Computed values

Q: What does DFT (PBE) give for stannous oxide (space group Pmn2_1)?
A: The reciprocal of the direction-averaged inverse hole effective mass is 0.859 mₑ.

Task: estimate the DFT (PBEsol) result for InGaGe (space group P6_3/mmc) (remark: without LO-TO splitting).
Answer: highest optical phonon frequency at Γ 211 cm-1

Q: What does vdW-DF-cx give for Zn5S3SeTe (space group C222_1)?
A: The reciprocal of the direction-averaged inverse hole effective mass is 0.397 mₑ and the energy relative to the ordered Imm2 structure is -1.920 meV per atom.

Q: What does DFT (PBEsol) give for KBeN (space group Cmce)?
A: The calculated smallest direct gap is 1.649 eV.

Q: What does MACE-MPA-0 (machine-learned potential) give for CaMgTi2P4 (space group P4/mmm) (remark: without LO-TO splitting)?
A: The highest optical phonon frequency at Γ is 422 cm-1.

Task: estimate the DFT (LDA) result for SrCaZrTiO6 (space group P-42c).
Answer: cell length a 5.464 Å, unit-cell parameter c 8.045 Å, density ρ 5.017 g/cc, average nearest-neighbor distance 2.064 Å, minimum first-shell distance around O 1.930 Å and maximum first-shell bond length around oxygen 2.061 Å

Q: What does PW91 give for TaTi3Si4 (space group Pmmm) ([001] axis strained uniaxially by -1%)?
A: The calculated band gap is 0.00 eV.

Q: What does DFT (PBEsol) give for ScIn3N4 (space group Pm-3m) ((001)-plane biaxial strain: -4.5%, cell clamped out of plane)?
A: The energy relative to the unstrained structure is 81.03 meV per atom and the average in-plane stress (tensile positive) is -26.54 GPa.

Task: estimate the SCAN result for indium(III) arsenide.
Answer: Voigt–Reuss–Hill shear modulus 26.09 GPa, E_VRH 68.11 GPa, elastic constant C11 79.77 GPa, elastic constant C12 47.46 GPa, elastic constant C44 35.98 GPa and Poisson's ratio (Voigt–Reuss–Hill average) 0.305
In experiments on it, the shear modulus is 28 GPa, the Young's modulus is 74 GPa, the C11 is 83.29 GPa (zincblende, 298 K, n-type, ultrasound), the C12 is 45.3 GPa (cubic, 298 K), the C44 is 39.6 GPa and the Poisson's ratio is 0.3.

Task: estimate the PBE0 result for spinel MnRh2O4 (shear strain of +6.75% between the [001] and [110] directions) (remark: doubtful: differences from other cells or methods may come from unequal k-meshes, smearings or other settings).
Answer: maximum atom-resolved spin moment 4.036 μB

Task: estimate the DFT (PBE) result for α-Ti3C2Si.
Answer: electronic density of states near the Fermi level (within about 0.4 eV) 0.312 states/eV per atom

Q: What does MACE-MPA-0 (machine-learned potential) give for Ba2YTaS6 (space group Fm-3m) (external pressure of 4 GPa)?
A: The Voigt–Reuss–Hill shear modulus is 31.49 GPa, the E_VRH is 82.73 GPa, the elastic constant C11 is 151.1 GPa, the elastic constant C12 is 35.39 GPa and the elastic constant C44 is 20.44 GPa.